* In<sub>4</sub>Rh<sub>2</sub>Mn (P4/mmm): r²SCAN density of electronic states g(E) within roughly 0.4 eV on either side of the Fermi level 0.432 states/eV per atom, G<sub>Hill</sub> 44.34 GPa, Hill Young's modulus E<sub>H</sub> 117.9 GPa, C11 199.6 GPa, C12 46.68 GPa, C13 101.4 GPa
* CdPbAs2 (Amm2): r²SCAN cell volume per atom 30.2 Å^3/atom
* MnC18N5H16O4 (P-1), ε_[001] = +3%, uniaxial: LDA+U (remark: doubtful) orientationally averaged effective hole mass (harmonic average) 2.178 m₀
* BiScSb<sub>2</sub>S<sub>3</sub>Te<sub>3</sub> (Pm): rev-vdW-DF2 electron effective mass 0.44 m₀
* AlAu<sub>6</sub> (R-3), pressure: 15 GPa: PBEsol+SOC density of electronic states g(E) within roughly 0.2 eV on either side of the Fermi level 0.302 states/eV per atom
* Co<sub>2</sub>Cu<sub>3</sub>Ti<sub>5</sub> (P3m1): r²SCAN ρ<sub>calc</sub> 6.370 g/cm^3, average nearest-neighbor distance ⟨d<sub>NN</sub>⟩ 2.604 Å, lattice parameter along the a axis 2.781 Å, unit-cell edge length c 21.32 Å, mean distance d<sub>avg</sub> of the 12 nearest atoms from the Co site 2.658 Å
* PdNi<sub>3</sub> (I4/mmm), spin polarization neglected: OFR2 density of electronic states g(E) within roughly 0.4 eV on either side of the Fermi level 2.239 states/eV per atom
* PbMgSSe (R3m): PET-OMat-S (machine-learned potential) E<sub>form</sub> -0.89 eV atom⁻¹
* Mo<sub>2</sub>Ta<sub>3</sub>Nb<sub>4</sub> (P-3m1), pressure: 2 GPa: r²SCAN+SOC cell volume per atom 17.2 Å^3/atom
* AlFeRuTa (F-43m): optB88-vdW calculated E<sub>g</sub>^dir 0.321 eV
* Mo<sub>6</sub>Ti<sub>7</sub> (R-3m), +0.75% equibiaxial strain in (0001): r²SCAN density of electronic states g(E) within roughly 0.4 eV on either side of the Fermi level 1.038 states/eV per atom, energy relative to the unstrained structure 1.572 meV/atom, average in-plane stress (tensile positive) 2.285 GPa
* C<sub>16</sub>Co<sub>3</sub>CrNO<sub>14</sub> (P2<sub>1</sub>/m), pressure: 4 GPa: rVV10 cell volume per atom 12.8 Å^3/atom
* Ti2Nb2WRu3 (P4/mmm): HSE06 (remark: doubtful: it includes the strain energy of another functional's geometry) relative energy vs. the P4mm ordering with 17% heteroatomic pairs 88.78 meV/atom
* Ga<sub>2</sub>Ta<sub>2</sub>Fe (P4/mbm): LDA density of electronic states g(E) within roughly 0.2 eV on either side of the Fermi level 0.602 states/eV per atom, spin polarization ratio near the Fermi energy 21.40 %, max. atomic spin moment m<sub>s</sub> 1.878 μB
* MnRh2WO8 (P2/m): HSE06 max. atomic spin moment m<sub>s</sub> 3.080 μB
* Ge<sub>3</sub>Bi<sub>2</sub>Te<sub>6</sub> (R3m), +1.5% strain applied along the [11-20] axis: HSE12 density of electronic states g(E) within roughly 0.4 eV on either side of the Fermi level 0.139 states/eV per atom
* ZnTe (zinc telluride) (Pnma): rev-vdW-DF2 G<sub>Hill</sub> 12.72 GPa, Hill Young's modulus E<sub>H</sub> 31.40 GPa, VRH Poisson's ratio 0.234, isotropic aggregate V<sub>P</sub> 2.588 km s⁻¹, aggregate shear-wave velocity V<sub>S</sub> 1.525 km s⁻¹ [lab value: ZnTe (F-43m): shear modulus = 23.4 GPa, Young's modulus = 61.1 GPa, Poisson's ratio = 0.3 (isotropic average of measured elastic constants), longitudinal speed of sound = 3.8 km/s (298 K)]
* Co<sub>5</sub>PtMo<sub>2</sub> (Amm2): r²SCAN spectral reflectance at 589 nm 68.33 %, n(193 nm) 1.069
* InMo<sub>6</sub>Si (P4/mmm), at the lattice parameters of Mo<sub>6</sub>AlSi: r²SCAN density of electronic states g(E) within roughly 0.2 eV on either side of the Fermi level 0.766 states/eV per atom, C11 259.0 GPa, C12 338.0 GPa, C13 227.9 GPa, C33 322.6 GPa, C44 80.38 GPa
* RhIr<sub>3</sub>La<sub>2</sub>Ge<sub>4</sub> (P-4m2): PET-OMat-S (machine-learned potential) (remark: without LO-TO splitting) highest-frequency Γ mode without LO–TO splitting 247 cm⁻¹
* Be2CuGaTe4 (No. 121): HSE06 calculated band gap 1.65 eV
* TlSbP<sub>2</sub>S<sub>6</sub> (P2<sub>1</sub>): r²SCAN E<sub>form</sub> -0.41 eV atom⁻¹
* Co<sub>5</sub>Ge (P-3m1): LDA density of electronic states g(E) within roughly 0.2 eV on either side of the Fermi level 1.743 states/eV per atom, spin polarization ratio near the Fermi energy -70.09 %, max. atomic spin moment m<sub>s</sub> 1.600 μB
* Al<sub>2</sub>PdRhFe<sub>2</sub>Ti<sub>2</sub> (P-4m2): mBEEF net magnetization 0.12 Bohr magnetons per atom